First-principles data

[LDA] Pd7InSi2 (I4/mmm), compare: mixture: volume in LDA = 14.87 Å³ per atom, formation energy in LDA = -0.659 eV per atom
[LDA] TaRu (No. 123), compare: elements: volume in LDA = 15.17 Å³ per atom, formation energy in LDA = -0.279 eV per atom; vs observed: volume = 15.79 Å³/atom (diffraction)
[LDA] Y2O2(O2) (No. 12), compare: mixture: volume in LDA = 12.25 Å³ per atom, formation energy in LDA = -3.356 eV per atom; vs observed: Y2O2(O2) (P21/c): volume = 17.16 Å³/atom (diffraction)
[LDA] NaLi6Au5 (No. 71), compare: mixture: volume in LDA = 14.42 Å³ per atom, formation energy in LDA = -0.475 eV per atom
[LDA] Fe3Co5 (No. 65), compare: elements: volume in LDA = 10.45 Å³ per atom, formation energy in LDA = 0.112 eV per atom, largest moment on an atom in LDA = 2.55 μB
[LDA] MgTaRu2 (No. 225), compare: structure: volume in LDA = 14.49 Å³ per atom, formation energy in LDA = -0.311 eV per atom
[LDA] DyTl (No. 221), compare: structure (remark: 4f levels left out): volume in LDA = 24.83 Å³ per atom, formation energy in LDA = -0.462 eV per atom; vs observed: volume = 26.22 Å³/atom (diffraction)
[LDA] Ti6NbRh5 (No. 71), compare: mixture: volume in LDA = 14.28 Å³ per atom, formation energy in LDA = -0.697 eV per atom
[LDA] Ni2Si3 (No. 194), compare: mixture: volume in LDA = 12.48 Å³ per atom, formation energy in LDA = -0.512 eV per atom
[LDA] Sn5Se4 (No. 14), compare: mixture: volume in LDA = 26.80 Å³ per atom, formation energy in LDA = -0.289 eV per atom
[LDA] PrNb2Ir2 (No. 139), compare: mixture (remark: 4f levels left out): volume in LDA = 20.16 Å³ per atom, formation energy in LDA = -0.483 eV per atom
[LDA] AlGeO3 (No. 162), compare: mixture: volume in LDA = 11.40 Å³ per atom, formation energy in LDA = -2.585 eV per atom
[LDA] Y2Ni5Si3 (Ibam), compare: elements: volume in LDA = 13.98 Å³ per atom, formation energy in LDA = -0.786 eV per atom, largest moment on an atom in LDA = 0.00 μB
[LDA] Y2Ge (No. 189), compare: mixture: volume in LDA = 23.86 Å³ per atom, formation energy in LDA = -0.718 eV per atom, largest moment on an atom in LDA = 0.00 μB
[LDA] Zr3Si (No. 86), compare: mixture: volume in LDA = 19.49 Å³ per atom, formation energy in LDA = -0.601 eV per atom; vs observed: formation enthalpy = -52 kcal/mol, or -0.564 eV/atom (single crystal, 298.15 K)
[LDA] HfTa3Si2 (No. 42), compare: mixture: volume in LDA = 15.95 Å³ per atom, formation energy in LDA = -0.633 eV per atom
[LDA] La3Sn (No. 221), compare: elements: volume in LDA = 29.25 Å³ per atom, formation energy in LDA = -0.532 eV per atom, largest moment on an atom in LDA = 0.00 μB; vs observed: volume = 33.65 Å³/atom (diffraction)
[LDA] UB12 (Fm-3m), compare: elements: volume in LDA = 7.65 Å³ per atom, formation energy in LDA = -0.260 eV per atom, largest moment on an atom in LDA = 0.00 μB; vs observed: volume = 8.01 Å³/atom (diffraction), formation enthalpy = -103.5 kcal/mol (298 K)
[LDA] Ti11B24As (No. 166), compare: mixture: volume in LDA = 8.33 Å³ per atom, formation energy in LDA = -0.933 eV per atom
[LDA] IrGa4Al (I4/mcm), compare: elements: volume in LDA = 15.96 Å³ per atom, formation energy in LDA = -0.341 eV per atom
[LDA] CaIrCu (No. 74), compare: mixture: volume in LDA = 16.14 Å³ per atom, formation energy in LDA = -0.355 eV per atom, largest moment on an atom in LDA = 0.00 μB
[LDA] AgBiTe (No. 12), compare: mixture: volume in LDA = 27.28 Å³ per atom, formation energy in LDA = -0.007 eV per atom
[LDA] GaZr4N3 (No. 194), compare: mixture: volume in LDA = 13.48 Å³ per atom, formation energy in LDA = -1.772 eV per atom